Computed values

| crystal | symmetry | system | theory | remark | result | lab value |
|---|---|---|---|---|---|---|
| NbTaO5 | Pmm2 | +0.5% uniaxial strain along [001] | DFT-PBE | - | directionally averaged hole effective mass (harmonic mean) 1.920 m_0; E_strain 0.253 meV/atom; stress along the uniaxial loading direction (positive for tension) 1.395 GPa | - |
| wurtzite aluminum antimonide | - | +2.4% biaxial strain in the (0001) plane | DFT-PBE | - | unit-cell parameter a 4.500 Å; unit cell dimension c 7.160 Å; D_calc 3.934 g/cm³; average nearest-neighbor distance 2.713 Å; min. Sb–1NN distance 2.713 Å; first-shell Sb bond distance (max.) 2.739 Å | unstrained AlSb (F-43m): density = 4.18 g/cm³ (solid at its melting point) |
| rhombohedral perovskite lanthanum gallate | - | -1.5% biaxial strain in the (0001) plane | DFT-PBEsol | - | average electron effective mass 0.51 m_0 | - |
| Ni3PdGe4 | Pm | -2.4% biaxial strain in the (010) plane | DFT (LDA) | - | average volume per atom 13.4 A^3/atom | - |
| ordered Hg0.8Cd0.2Te | Imm2 | - | vdW-DF-cx | - | average volume per atom 34.2 A^3/atom | - |
| ilmenite-type manganese metastannate | - | +3% biaxial strain in the (0001) plane, other dimensions held | DFT-PBEsol | - | average nearest-neighbor distance 2.107 Å; min. Mn–1NN distance 2.137 Å; first-shell Mn bond distance (max.) 2.381 Å | - |
| Ta2ScLaS8 | Cm | - | DFT-PBE | - | average volume per atom 24.6 A^3/atom | - |
| lithium zinc phosphate | I-4 | +1% uniaxial strain along [001] | PET-OMat-S (machine-learned potential) | - | average volume per atom 12.3 A^3/atom | unstrained LiZnPO4 (Cc): volume = 11.97 Å³/atom (diffraction) |
| Ru2NbSr3O9 | Cmmm | -2% biaxial strain in the (001) plane | MACE-MPA-0 (machine-learned potential) | - | E_strain 8.671 meV/atom; direction-averaged in-plane stress σip (positive for tension) -5.624 GPa | - |
| NbRh | Pmma | +2% uniaxial strain along [010] | DFT-r2SCAN | - | density of states N(E) averaged over approximately EF ± 0.2 eV 1.007 states/eV per atom; average band velocity magnitude at EF 3.989 10⁵ m/s; E_strain 5.429 meV/atom; stress along the uniaxial loading direction (positive for tension) 5.083 GPa | - |
| B2 MgAg | Pm-3m | - | PBE+SOC | - | density of states N(E) averaged over approximately EF ± 0.2 eV 0.277 states/eV per atom; average band velocity magnitude at EF 12.67 10⁵ m/s | - |
| ZrPbCu2S4 | Pm | - | DFT-PBE | doubtful: the gap is so narrow that the bands may be inverted | directionally averaged hole effective mass (harmonic mean) 0.603 m_0 | - |
| Si5CGe4 | R3m | - | GFN1-xTB (tight binding) | - | density of states N(E) averaged over approximately EF ± 0.2 eV 0.062 states/eV per atom | - |
| NbHfO4 | P-4m2 | - | DFT-r2SCAN | - | density of states N(E) averaged over approximately EF ± 0.2 eV 0.663 states/eV per atom | - |
| lanthanum oxyiodide | P4/nmm | - | PBE+D3(BJ) | - | average volume per atom 25.7 A^3/atom | volume = 26.12 Å³/atom (diffraction) |
| ordered Zr0.25Ti0.75O2 | Cm | +3% biaxial strain in the (010) plane, other dimensions held | DFT-PBEsol | - | average electron effective mass 0.84 m_0 | - |
| PbRuP2 | R3m | at 4 GPa | DFT-PBEsol | - | density of states N(E) averaged over approximately EF ± 0.2 eV 0.635 states/eV per atom; average band velocity magnitude at EF 4.705 10⁵ m/s | - |
| ZrSeTe | P3m1 | - | PBE+D3(BJ) | - | average volume per atom 26.5 A^3/atom | - |
| Pt3CoSi4 | Pm | +3% shear strain between [010] and [001] | DFT-PBEsol | - | density of states N(E) averaged over approximately EF ± 0.2 eV 0.265 states/eV per atom; E_strain 4.493 meV/atom; shearing stress 3.445 GPa | - |
| TaW6 | C2/m | -3.6% biaxial strain in the (001) plane | GFN1-xTB (tight binding) | - | average volume per atom 16.0 A^3/atom | - |
| vanadium diselenide | - | isolated sheet, +1% biaxial strain in its plane | DFT-r2SCAN | not the ground state | density of states N(E) averaged over approximately EF ± 0.2 eV 0.444 states/eV per atom; degree of spin polarisation around EF 82.14 %; maximum spin magnetic moment on a single atom 1.357 μ_B | - |
| Te | Cmmm | - | PET-MAD-S 1.6 (machine-learned potential) | - | E − E(P3221) 54.99 meV/atom | - |
| Na4AuNiO5 | Cmcm | - | PBE+U | - | magnetization M 0.00 Bohr magnetons per atom | - |
| SiWO5 | I4mm | - | DFT-r2SCAN | - | average volume per atom 14.7 A^3/atom | - |
| 6H-silicon carbide | - | +1.2% biaxial strain in the (11-20) plane | DFT (LDA) | - | calculated direct band gap 3.090 eV | unstrained SiC (cubic, F-43m): smallest direct gap = 6.0 eV (300 K) |
| TiHf2S3Se3 | - | isolated sheet, +2% biaxial strain in its plane | DFT-PBE | - | E_vac − E_VBM 5.82 eV | - |
| ordered Ta0.25Nb0.75 | Fm-3m | +1% biaxial strain in the (001) plane | DFT (LDA) | - | density of states N(E) averaged over approximately EF ± 0.2 eV 1.469 states/eV per atom; average band velocity magnitude at EF 5.277 10⁵ m/s | - |
| yttrium tantalate | P-4m2 | at 3 GPa | DFT-PBEsol | - | unit-cell parameter a 3.541 Å; unit cell dimension c 5.280 Å; D_calc 8.375 g/cm³; average nearest-neighbor distance 2.096 Å; min. Ta–1NN distance 2.025 Å; first-shell Ta bond distance (max.) 2.251 Å | YTaO4 (phase not stated) at ambient pressure: density = 7.5 g/cm³ (Nb-activated phosphor) |
| HfZrN2O | Cm | +3% biaxial strain in the (010) plane | HSE06@PBE | - | calculated direct band gap 3.208 eV | - |
| MoVS4 | P-3m1 | - | PBE+D3(BJ) | - | magnetization M 0.13 Bohr magnetons per atom | - |
| arsenopyrite-type RuSbS | - | +1.5% uniaxial strain along [010] | WC | - | directionally averaged hole effective mass (harmonic mean) 0.602 m_0 | - |
| Ge5Si9 | R3m | - | DFT-PBE | - | unit-cell parameter a 3.935 Å; unit cell dimension c 67.42 Å; D_calc 3.394 g/cm³; average nearest-neighbor distance 2.391 Å; min. Si–1NN distance 2.358 Å; first-shell Si bond distance (max.) 2.430 Å | - |